Simulation summary

[DFT-r2SCAN] trigonal Pb2SiC (space group P3m1, no. 156): volume per atom = 21.3 Å^3/atom
[DFT-r2SCAN] rhombohedral IrRh (space group R-3m, no. 166): volume per atom = 14.0 Å^3/atom
[DFT (LDA)] orthorhombic scandium tantalate (ScTaO4) (space group Cmmm, no. 65): volume per atom = 11.6 Å^3/atom
[DFT (LDA)] tetragonal CdCaTe2 (space group P4/mmm, no. 123): volume per atom = 28.6 Å^3/atom
[DFT-r2SCAN] orthorhombic Hg4MgS4Te (space group Imm2, no. 44): volume per atom = 27.0 Å^3/atom
[PET-OMAD-S (machine-learned potential)] KRhSe2 (space group R-3m): volume per atom = 22.1 Å^3/atom
[PET-MAD-S 1.6+D3(BJ) (machine-learned potential)] TiGe2C3 (space group P63mc): volume per atom = 12.3 Å^3/atom
[MS1] trigonal CGe2Si5 (space group P3m1, no. 156): volume per atom = 18.5 Å^3/atom
[PET-OMat-S (machine-learned potential)] cubic ScTiAl4 (space group F-43m, no. 216): volume per atom = 17.2 Å^3/atom
[SevenNet-0 (machine-learned potential)] tetragonal GdYBi (space group I4/mmm, no. 139): volume per atom = 30.3 Å^3/atom
[PET-MAD-S 1.6 (machine-learned potential)] chalcopyrite zinc silicon nitride, biaxial ε∥ = +3%, (110) plane: volume per atom = 10.7 Å^3/atom
[r2SCAN+D3(BJ)] triclinic antimony tribromide (SbBr3) (space group P-1, no. 2), at 3 GPa: volume per atom = 29.5 Å^3/atom [measured: SbBr3 (P212121) at ambient pressure: volume 34.39 Å³/atom (diffraction)]
[optPBE-vdW] hexagonal La2PdCuGe2 (space group P-6m2, no. 187), at 3 GPa: volume per atom = 22.2 Å^3/atom
[DFT-PBEsol] tetragonal SrAu2Al2 (space group I4/mmm, no. 139): volume per atom = 21.0 Å^3/atom
[SevenNet-0 (machine-learned potential)] rhombohedral BaRuAs2 (space group R-3m, no. 166) (remark: doubtful: it relaxed to a cell whose proportions differ from the given one's by over 8%): volume per atom = 23.1 Å^3/atom
[DFT-PBEsol] Mg2Zn2S3Se (space group P3m1), -1% uniaxial strain along [11-20]: volume per atom = 21.6 Å^3/atom